Computed values

ordered Mg0.125Cd0.125Zn0.75O in P3m1, no. 156, neutral Mg antisite on the Zn site (site 1 of 2), 32-atom cell by PBEsol+U => calculated width of the largest electronic gap close to EF 1.238 eV, calculated energy gap between occupied and unoccupied states 1.238 eV
Ca3SiO in Imma, no. 74, Se replacing Si, 1 in 6 by HSE06 hybrid DFT => calculated width of the largest electronic gap close to EF 0.682 eV, calculated energy gap between occupied and unoccupied states 0.000 eV; vs measured: undoped Ca3SiO (Imma): band gap = 0.87 eV (powder, diffuse reflectance)
copper indium telluride in I-42d, no. 122, Ga replacing In, 1 in 8 by HISS+SOC => calculated width of the largest electronic gap close to EF 1.246 eV, calculated energy gap between occupied and unoccupied states 1.246 eV; vs measured: undoped CuInTe2 (chalcopyrite, I-42d): band gap = 0.95 eV (298 K)
cobalt(III) chloride, neutral Cl-site vacancy in a sheet, 32-atom cell by HISS => calculated width of the largest electronic gap close to EF 1.945 eV, calculated energy gap between occupied and unoccupied states 1.171 eV, total spin magnetic moment of the cell 3 μB, largest on-site spin moment 2.199 μB
CaMg2Al2N4 in Cm, no. 8, neutral Ca antisite on the Mg site (4-fold site), 27-atom cell by DD-RSH-CAM => calculated width of the largest electronic gap close to EF 4.034 eV, calculated energy gap between occupied and unoccupied states 4.034 eV
Cd4Hg2Se5Te in Cm, no. 8, neutral Se-site vacancy (site 3 of 5), 36-atom cell by r2SCAN meta-GGA => calculated width of the largest electronic gap close to EF 0.687 eV, calculated energy gap between occupied and unoccupied states 0.687 eV
MoBr3 in Pmmn, neutral Mo vacancy, 32-atom cell by DD-r2SCANH (remark: doubtful) => calculated width of the largest electronic gap close to EF 1.210 eV, calculated energy gap between occupied and unoccupied states 1.210 eV
CaMg6VO8 in P4/mmm, no. 123, neutral O-site vacancy (next to 1 Ca and 5 Mg), 32-atom cell by PBE0-1/3 (remark: doubtful) => calculated width of the largest electronic gap close to EF 4.025 eV
YVO4 in I41/amd by DD-RSH-CAM => calculated width of the largest electronic gap close to EF 6.296 eV, calculated energy gap between occupied and unoccupied states 6.296 eV; vs measured: band gap = 3.8 eV (zircon, single crystal, optical absorption and reflectance)
Mg2Cd3ZnSe6 in Cm, neutral Mg vacancy (site 2 of 2), 36-atom cell by HSE06 hybrid DFT => calculated width of the largest electronic gap close to EF 1.827 eV, calculated energy gap between occupied and unoccupied states 0.000 eV, largest on-site spin moment 0.277 μB
ordered Sn0.3125Ge0.3125Si0.375 in P3m1, no. 156, In replacing Ge (site 5 of 5), 1 in 15 by HSE06 hybrid DFT => calculated width of the largest electronic gap close to EF 0.272 eV, calculated energy gap between occupied and unoccupied states 0.000 eV
langasite-type Sr3Fe3Si2NbO14, In replacing Si, 1 in 6 by r2SCAN0 (remark: not the ground state; doubtful: the k-mesh, or the interpolation on it, may be too coarse) => calculated width of the largest electronic gap close to EF 2.900 eV, calculated energy gap between occupied and unoccupied states 0.917 eV
Ba3CaFe2O9 in P-3m1 by HISS => calculated width of the largest electronic gap close to EF 2.748 eV, calculated energy gap between occupied and unoccupied states 2.748 eV, largest on-site spin moment 2.869 μB
CsYIn2Cl6 in R3, no. 146 by DD-RSH-CAM => calculated width of the largest electronic gap close to EF 5.107 eV, calculated energy gap between occupied and unoccupied states 5.107 eV
Sn2PtS2Se4 in P3m1, no. 156, neutral S-site vacancy (next to 3 Sn), 36-atom cell by r2SCAN meta-GGA => calculated width of the largest electronic gap close to EF 0.599 eV, calculated energy gap between occupied and unoccupied states 0.599 eV
ordered PbS0.25Se0.75 in Imm2, no. 44 by TM => calculated width of the largest electronic gap close to EF 0.259 eV, calculated energy gap between occupied and unoccupied states 0.259 eV
YBiV2O8 in I-4m2, no. 119, H replacing O (site 2 of 2), 12.5% H by r2SCAN meta-GGA (remark: doubtful) => calculated width of the largest electronic gap close to EF 1.968 eV; vs measured: undoped Bi0.5Y0.5VO4 (alloy, I41/amd): band gap = 2.7 eV (diffuse reflectance onset)
ordered Sc0.2Al0.8N in I-4m2, no. 119, neutral Al self-interstitial, 50-atom cell by optPBE-vdW => calculated width of the largest electronic gap close to EF 1.343 eV, calculated energy gap between occupied and unoccupied states 0.085 eV; vs measured: Sc0.2Al0.8N (wurtzite, P63mc): band gap = 5.4 eV (film, optical absorption)
RbHS in R3m, neutral S interstitial, 36-atom cell by RS-DDH => calculated width of the largest electronic gap close to EF 5.462 eV, calculated energy gap between occupied and unoccupied states 5.462 eV
SrRuCoO6 in P312, no. 149 by HSE03 => calculated width of the largest electronic gap close to EF 0.676 eV, calculated energy gap between occupied and unoccupied states 0.676 eV, largest on-site spin moment 0.809 μB
ordered In0.875Ga0.125Te0.25Se0.75 in Pm, no. 6 by HSE06+D3(BJ) => calculated width of the largest electronic gap close to EF 0.913 eV, calculated energy gap between occupied and unoccupied states 0.913 eV
ordered Cd0.2Hg0.8S0.5Se0.5 in Cm, no. 8, Cu replacing Hg (site 8 of 8), 1 in 16 by HSE06 hybrid DFT => calculated width of the largest electronic gap close to EF 0.247 eV, calculated energy gap between occupied and unoccupied states 0.000 eV
TiGe3O8 in P2/m, no. 10, neutral Ti-site vacancy, 48-atom cell by r2SCAN+D3(BJ) (remark: doubtful: the moment doesn't fit the electron count, so bands are partly filled on this k-mesh) => calculated width of the largest electronic gap close to EF 2.357 eV, calculated energy gap between occupied and unoccupied states 0.000 eV
wurtz-stannite MgCu2SiS4, B replacing Cu, 1 in 8 by HSE06 hybrid DFT => calculated width of the largest electronic gap close to EF 2.525 eV, calculated energy gap between occupied and unoccupied states 2.525 eV; vs measured: undoped MgCu2SiS4 (orthorhombic, Pmn21): band gap = 3.2 eV
thortveitite (Sc2Si2O7) in C2/m, Ti substituting for Si, 1 in 8 by HSE06 hybrid DFT => calculated width of the largest electronic gap close to EF 6.108 eV, calculated energy gap between occupied and unoccupied states 6.108 eV
Hg2Zn4SeTe5 in Cm, no. 8, neutral Te antisite on the Hg site (next to 2 Se and 2 Te), 36-atom cell by DFT-LDA => calculated width of the largest electronic gap close to EF 0.546 eV, calculated energy gap between occupied and unoccupied states 0.546 eV
Ra2MgSb2 in Ibam, Sn substituting for Sb, 1 in 12 by HSE12s => calculated width of the largest electronic gap close to EF 0.420 eV, calculated energy gap between occupied and unoccupied states 0.420 eV, total spin magnetic moment of the cell 1 μB, largest on-site spin moment 0.281 μB
K2Se5 in C2/m by EV93 => calculated width of the largest electronic gap close to EF 1.064 eV, calculated energy gap between occupied and unoccupied states 1.064 eV
cobalt metaborate in C2/c, no. 15, Sb replacing Co, 12.5% Sb by HISS (remark: not the ground state) => calculated width of the largest electronic gap close to EF 2.462 eV, calculated energy gap between occupied and unoccupied states 2.462 eV, total spin magnetic moment of the cell 20 μB, largest on-site spin moment 2.725 μB
α-PbO2-type germanium dioxide, Ni replacing Ge, 1 in 8 by DD-r2SCANH (remark: doubtful) => calculated width of the largest electronic gap close to EF 3.415 eV; vs measured: undoped GeO2 (rutile, P42/mnm): band gap = 4.6 eV (single crystal, spectroscopic ellipsometry)
AgBO2 in C2/m, neutral O vacancy (site 1 of 2), 32-atom cell by EV93 => calculated width of the largest electronic gap close to EF 1.754 eV, calculated energy gap between occupied and unoccupied states 1.754 eV
ordered GeSe0.75Te0.25 in Pmn2_1, no. 31 by r2SCAN+SOC => calculated width of the largest electronic gap close to EF 0.784 eV, calculated energy gap between occupied and unoccupied states 0.784 eV